DFT results

With PET-MAD-S 1.6+D3(BJ) (machine-learned potential), we obtain for Al1 Be1 Ga1 Te4 (I-4) a volume of 28.3 Å³/atom. With OFR2, we obtain for MgLu2SnO6 (R-3) a volume of 12.4 Å³/atom. With DFT-PBEsol, we obtain for Pt2 Zr1 (I4/mmm) a volume of 17.1 Å³/atom. With HISS, we obtain for ordered Ga0.2Al0.8As0.2Sb0.8 (R3m) (-3% (0001) biaxial strain) a volume of 26.4 Å³/atom. With DFT-HSE06, we obtain for B1 S3 Sc4 (Cmmm) a volume of 17.0 Å³/atom. With DFT (LDA), we obtain for B20 NiSi (P213) (+2.4% uniaxial strain along [111]) a volume of 10.9 Å³/atom. When unstrained NiSi (Pnma) is measured, the volume is 12.09 Å³/atom (diffraction). With HSEsol+SOC, we obtain for Ag2 Hg1 O1 Si1 Te3 (Cm) a volume of 27.5 Å³/atom. Calculations on Pd2 Pt1 Sn1 (P4/mmm) with SevenNet-0 (machine-learned potential) yield a volume of 16.6 Å³/atom. With PET-MAD-S 1.6 (machine-learned potential), we obtain for Ag1 Au1 Sn1 (R-3m) a volume of 21.7 Å³/atom. With DFT-PBEsol, we obtain for Ag1 Ba1 S2 (P4/mmm) a volume of 25.0 Å³/atom. With WC, we obtain for ordered Sc0.25Ga0.5Al0.25N (Amm2) (-0.75% strain applied along the [100] axis) a volume of 12.1 Å³/atom. With HSEsol+SOC, we obtain for Ni2AuCd (P4/mmm) a volume of 13.7 Å³/atom. Calculations on Ba2Ga3Si (P6/mmm) (-3% biaxial strain in the (11-20) plane) with PET-OMat-S (machine-learned potential) yield a volume of 27.1 Å³/atom. With DFT-HSE06, we obtain for Ba1 Cd2 Cu1 O4 (Amm2) a volume of 17.3 Å³/atom. With rev-vdW-DF2, we obtain for Al5 Ti2 W1 (Pmm2) a volume of 15.6 Å³/atom. Calculations on As1 Au1 Ba2 (Fm-3m) with DFT-r2SCAN yield a volume of 31.7 Å³/atom.